- B32 LiZn: DFT-PBEsol volume per atom 13.8 A^3/atom [observed: volume 15.14 Å³/atom (diffraction)]
- ScAlIn2O6 [R3], -3% uniaxial strain along [0001]: DFT-PBEsol volume per atom 11.1 A^3/atom
- BaCuSb [#194], pressure: 1 GPa: DFT-PBEsol volume per atom 27.6 A^3/atom
- Zr<sub>6</sub>Co<sub>6</sub>CuZn<sub>16</sub> [#225]: DFT-PBE volume per atom 15.0 A^3/atom
- AgBiO<sub>2</sub> [#166]: DFT-PBEsol volume per atom 18.1 A^3/atom
- BiP [#186]: PBE+D3(BJ) volume per atom 30.6 A^3/atom
- fluorite-type NiSi<sub>2</sub>, +3% (001) biaxial strain: DFT-PBE volume per atom 13.7 A^3/atom [observed: unstrained NiSi2 (Fm-3m): volume 13.17 Å³/atom (diffraction)]
- NiZnAl<sub>2</sub> [#11], -1% (010) biaxial strain: PET-OMat-S (machine-learned potential) volume per atom 14.1 A^3/atom
- ScTaV<sub>4</sub> [#216]: DFT-PBE volume per atom 15.9 A^3/atom
- Pb<sub>5</sub>S<sub>4</sub>Se [#12], -1.5% (001) biaxial strain: SevenNet-l3i5 (machine-learned potential) volume per atom 27.2 A^3/atom
- Sr<sub>2</sub>ZrTiO<sub>6</sub> [#123]: DFT-PBEsol volume per atom 13.0 A^3/atom
- GeSi<sub>3</sub>O<sub>8</sub> [#5], -2.4% (001) biaxial strain: SCAN volume per atom 13.4 A^3/atom
- beta-brass (CuZn) [#221]: optB86b-vdW volume per atom 12.7 A^3/atom [observed: volume 12.77 Å³/atom (diffraction)]
- WMoO<sub>6</sub> [#25], under uniaxial strain of +3% in the [100] direction: DFT-PBE volume per atom 14.6 A^3/atom
- TiVCo<sub>2</sub>Si<sub>2</sub> [#26], under uniaxial strain of -1.2% in the [001] direction: PET-OMat-S (machine-learned potential) volume per atom 12.5 A^3/atom
- RbLuV<sub>2</sub>O<sub>7</sub> [#123]: PBE+U volume per atom 13.3 A^3/atom
- TiGe2O6 [C222]: rigid-ion Morse (force field) volume per atom 17.8 A^3/atom
- InB7P8 [Pmm2]: PBE+D3(BJ) volume per atom 16.4 A^3/atom
- LaIrSi<sub>3</sub> [#107], -1.5% (110) biaxial strain: AM05 volume per atom 17.4 A^3/atom [observed: unstrained LaIrSi3 (I4mm): volume 18.04 Å³/atom (diffraction)]
- glaserite-type Na<sub>3</sub>FeP<sub>2</sub>O<sub>8</sub>: PBE+U volume per atom 11.8 A^3/atom
- Ir<sub>5</sub>Sn<sub>7</sub> [#107], -4.5% (001) biaxial strain: PET-OMAD-S (machine-learned potential) volume per atom 18.6 A^3/atom
- PdCoGe [#194]: DFT-PBEsol (remark: not the ground state) volume per atom 13.2 A^3/atom
- SrPbHf<sub>2</sub>O<sub>6</sub> [#123]: DFT-PBE volume per atom 14.4 A^3/atom
- TaWS<sub>3</sub>Se [#156]: rev-vdW-DF2 volume per atom 19.3 A^3/atom